Computed values

Within PET-MAD-S 1.6 (machine-learned potential), MgHf2B6 (space group P6/mmm) is found to have an elastic constant C44 of 156.4 GPa, a Poisson's ratio (Hill average) of 0.148, a longitudinal speed of sound in a polycrystal of 6.670 km/s, a transverse speed of sound in a polycrystal of 4.287 km/s and an elastic Debye temperature of 656.5 K. ScTiCu4GaAl (space group P4/mmm) was studied in PET-OMAD-S (machine-learned potential), where its elastic constant C44 equals 70.80 GPa, its Poisson's ratio (Hill average) equals 0.336, its longitudinal speed of sound in a polycrystal equals 5.110 km/s, its transverse speed of sound in a polycrystal equals 2.539 km/s and its elastic Debye temperature equals 354.4 K. Na2CaSnBr6 (space group R3) was studied in MACE-MPA-0 (machine-learned potential), where its elastic constant C44 equals 9.58 GPa, its Poisson's ratio (Hill average) equals 0.323, its longitudinal speed of sound in a polycrystal equals 2.947 km/s, its transverse speed of sound in a polycrystal equals 1.507 km/s and its elastic Debye temperature equals 156.6 K. As measured, Sr2ScRuO6 (P21/c) has an ordered moment of 1.97 μB (for Ru, 3 K, neutron powder diffraction). Within PBEsol, Sr2ScRuO6 (space group Fm-3m) (remark: not the ground state) is found to have an elastic constant C44 of 74.17 GPa, a largest spin moment on one atom of 1.308 μB, a Poisson's ratio (Hill average) of 0.268, a longitudinal speed of sound in a polycrystal of 7.137 km/s, a transverse speed of sound in a polycrystal of 4.017 km/s and an elastic Debye temperature of 573.2 K. BaIr2Cu (space group R3m) was studied in MACE-MPA-0 (machine-learned potential), where its elastic constant C44 equals 8.78 GPa and its Poisson's ratio (Hill average) equals 0.339. Within PET-MAD-S 1.6 (machine-learned potential), CaPdAlGe (space group R3m) is found to have an elastic constant C44 of 28.42 GPa, a Poisson's ratio (Hill average) of 0.293, a longitudinal speed of sound in a polycrystal of 4.822 km/s, a transverse speed of sound in a polycrystal of 2.610 km/s and an elastic Debye temperature of 315.5 K. Mg3Sc2Ru (space group P4/mmm) was studied in MACE-MPA-0 (machine-learned potential), where its elastic constant C44 equals 39.11 GPa, its Poisson's ratio (Hill average) equals 0.257, its longitudinal speed of sound in a polycrystal equals 5.161 km/s, its transverse speed of sound in a polycrystal equals 2.951 km/s and its elastic Debye temperature equals 352.1 K. Ca2SrO3 (space group P-3m1) was studied in PET-OMAD-S (machine-learned potential), where its elastic constant C44 equals 73.13 GPa, its Poisson's ratio (Hill average) equals 0.223, its longitudinal speed of sound in a polycrystal equals 6.918 km/s, its transverse speed of sound in a polycrystal equals 4.132 km/s and its elastic Debye temperature equals 557.2 K. Ti4AsInN2 (space group P-6m2) was studied in PET-OMat-S (machine-learned potential), where its elastic constant C44 equals 106.4 GPa, its Poisson's ratio (Hill average) equals 0.262, its longitudinal speed of sound in a polycrystal equals 6.473 km/s, its transverse speed of sound in a polycrystal equals 3.674 km/s and its elastic Debye temperature equals 506.7 K. MgHg2Zn2Se5 (space group I-4m2) was studied in PET-OMAD-S (machine-learned potential), where its elastic constant C44 equals 23.27 GPa, its Poisson's ratio (Hill average) equals 0.354, its longitudinal speed of sound in a polycrystal equals 3.527 km/s, its transverse speed of sound in a polycrystal equals 1.678 km/s and its elastic Debye temperature equals 190.8 K. MgHfZn (space group P4/nmm) was studied in MACE-MPA-0 (machine-learned potential) (remark: doubtful: it relaxed to a cell whose proportions differ from the given one's by over 8%), where its elastic constant C44 equals 51.87 GPa, its Poisson's ratio (Hill average) equals 0.279, its longitudinal speed of sound in a polycrystal equals 3.906 km/s, its transverse speed of sound in a polycrystal equals 2.164 km/s and its elastic Debye temperature equals 266.8 K. SrCuCl4 (space group I4/mcm) was studied in SevenNet-l3i5 (machine-learned potential) (remark: not the ground state), where its elastic constant C44 equals 8.08 GPa, its Poisson's ratio (Hill average) equals 0.352, its longitudinal speed of sound in a polycrystal equals 3.914 km/s, its transverse speed of sound in a polycrystal equals 1.868 km/s and its elastic Debye temperature equals 212.4 K. Bi6WO12 (space group R-3) was studied in SevenNet-0 (machine-learned potential), where its elastic constant C44 equals 25.98 GPa, its Poisson's ratio (Hill average) equals 0.325, its longitudinal speed of sound in a polycrystal equals 3.470 km/s, its transverse speed of sound in a polycrystal equals 1.765 km/s and its elastic Debye temperature equals 234.6 K. Within PET-OMAD-S+D3(BJ) (machine-learned potential), KLuTe2 (space group R-3m) is found to have an elastic constant C44 of 27.42 GPa, a Poisson's ratio (Hill average) of 0.283, a longitudinal speed of sound in a polycrystal of 3.104 km/s, a transverse speed of sound in a polycrystal of 1.708 km/s and an elastic Debye temperature of 179.6 K. Ga8PAs3Sb4 (space group R3m) was studied in PET-MAD-S 1.6 (machine-learned potential), where its elastic constant C44 equals 32.85 GPa, its Poisson's ratio (Hill average) equals 0.240, its Vickers hardness (empirical estimate) equals 5.466 GPa, its longitudinal speed of sound in a polycrystal equals 4.467 km/s, its transverse speed of sound in a polycrystal equals 2.614 km/s and its elastic Debye temperature equals 293.2 K. Within PBEsol, SrNiGeN (space group P4/nmm) is found to have an elastic constant C44 of 42.40 GPa, a Poisson's ratio (Hill average) of 0.294, a longitudinal speed of sound in a polycrystal of 5.320 km/s, a transverse speed of sound in a polycrystal of 2.873 km/s and an elastic Debye temperature of 379.3 K. Within PBEsol, InGa2Sb3 (space group I-4m2) is found to have an elastic constant C44 of 32.85 GPa, a Poisson's ratio (Hill average) of 0.272, a Vickers hardness (empirical estimate) of 3.906 GPa, a longitudinal speed of sound in a polycrystal of 3.837 km/s, a transverse speed of sound in a polycrystal of 2.146 km/s and an elastic Debye temperature of 227.6 K. Within MACE-MPA-0 (machine-learned potential), W4Ag (space group I4/mmm) is found to have an elastic constant C44 of 85.72 GPa, a Poisson's ratio (Hill average) of 0.340, a longitudinal speed of sound in a polycrystal of 4.378 km/s, a transverse speed of sound in a polycrystal of 2.157 km/s and an elastic Debye temperature of 284.0 K. Within MACE-MPA-0 (machine-learned potential), Zr2VFe3 (space group R-3m) is found to have an elastic constant C44 of 32.84 GPa, a Poisson's ratio (Hill average) of 0.352, a longitudinal speed of sound in a polycrystal of 5.688 km/s, a transverse speed of sound in a polycrystal of 2.721 km/s and an elastic Debye temperature of 369.4 K. Hf3Se5Te (space group R3) was studied in rVV10, where its elastic constant C44 equals 10.77 GPa and its Poisson's ratio (Hill average) equals 0.232. Within PET-OMat-S (machine-learned potential), CoNiCuSn2 (space group P3m1) is found to have an elastic constant C44 of 45.73 GPa, a Poisson's ratio (Hill average) of 0.323, a longitudinal speed of sound in a polycrystal of 4.637 km/s, a transverse speed of sound in a polycrystal of 2.369 km/s and an elastic Debye temperature of 313.3 K. ZrNi3Si2 (space group P6/mmm) was studied in HSE06 (remark: doubtful), where its elastic constant C44 equals 110.0 GPa, its Poisson's ratio (Hill average) equals 0.239, its longitudinal speed of sound in a polycrystal equals 7.136 km/s, its transverse speed of sound in a polycrystal equals 4.181 km/s and its elastic Debye temperature equals 588.4 K. Within HISS, Y2CuGa (space group Fm-3m) is found to have an elastic constant C44 of 50.75 GPa, a Poisson's ratio (Hill average) of 0.237, a longitudinal speed of sound in a polycrystal of 4.780 km/s, a transverse speed of sound in a polycrystal of 2.807 km/s and an elastic Debye temperature of 329.4 K. Within PBEsol, Pt3Cu5 (space group R-3m) is found to have an elastic constant C44 of 62.23 GPa, a Poisson's ratio (Hill average) of 0.349, a longitudinal speed of sound in a polycrystal of 4.618 km/s, a transverse speed of sound in a polycrystal of 2.222 km/s and an elastic Debye temperature of 316.5 K. TiTa2Si2C5 (space group P3m1) was studied in PET-MAD-S 1.6 (machine-learned potential), where its elastic constant C44 equals 89.62 GPa, its Poisson's ratio (Hill average) equals 0.264, its longitudinal speed of sound in a polycrystal equals 7.024 km/s, its transverse speed of sound in a polycrystal equals 3.979 km/s and its elastic Debye temperature equals 569.7 K. Within PET-OMat-S (machine-learned potential), MgDyAlPb2 (space group P3m1) is found to have an elastic constant C44 of 19.57 GPa, a Poisson's ratio (Hill average) of 0.314, a longitudinal speed of sound in a polycrystal of 3.142 km/s, a transverse speed of sound in a polycrystal of 1.637 km/s and an elastic Debye temperature of 180.2 K. Within PBEsol, Cd2Pt3Si (space group R-3m) is found to have an elastic constant C44 of 44.17 GPa, a Poisson's ratio (Hill average) of 0.345, a longitudinal speed of sound in a polycrystal of 4.308 km/s, a transverse speed of sound in a polycrystal of 2.097 km/s and an elastic Debye temperature of 276.3 K. Within PBEsol, SrNi2Cu3 (space group P6/mmm) is found to have an elastic constant C44 of 64.46 GPa, a Drude plasma energy (mean over directions) of 4.290 eV, a Drude plasma energy (in the basal plane) of 4.334 eV, a Drude plasma energy (along c) of 4.201 eV, a resistivity times mean free path, ρλ (mean over directions) of 13.15 10⁻¹⁶ Ω m² and a resistivity times mean free path, ρλ (in the basal plane) of 12.56 10⁻¹⁶ Ω m². HfGeAs (space group P4/nmm) was studied in MACE-MPA-0 (machine-learned potential), where its elastic constant C44 equals 36.18 GPa, its Poisson's ratio (Hill average) equals 0.290, its longitudinal speed of sound in a polycrystal equals 4.502 km/s, its transverse speed of sound in a polycrystal equals 2.447 km/s and its elastic Debye temperature equals 307.7 K. Ba2SrInO (space group P4/mmm) was studied in MACE-MPA-0 (machine-learned potential), where its elastic constant C44 equals 29.79 GPa, its Poisson's ratio (Hill average) equals 0.243, its longitudinal speed of sound in a polycrystal equals 3.507 km/s, its transverse speed of sound in a polycrystal equals 2.043 km/s and its elastic Debye temperature equals 211.9 K. Y2RuNi3 (space group R-3m) was studied in PET-OMat-S (machine-learned potential), where its elastic constant C44 equals 42.11 GPa, its Poisson's ratio (Hill average) equals 0.336, its longitudinal speed of sound in a polycrystal equals 4.863 km/s, its transverse speed of sound in a polycrystal equals 2.415 km/s and its elastic Debye temperature equals 320.8 K. KAuS2 (space group P4/mbm) was studied in SevenNet-0 (machine-learned potential), where its elastic constant C44 equals 3.96 GPa, its highest zone-centre vibration of the computed cell equals 308.2 cm⁻¹, its Poisson's ratio (Hill average) equals 0.311, its longitudinal speed of sound in a polycrystal equals 2.337 km/s, its transverse speed of sound in a polycrystal equals 1.224 km/s and its elastic Debye temperature equals 137.8 K.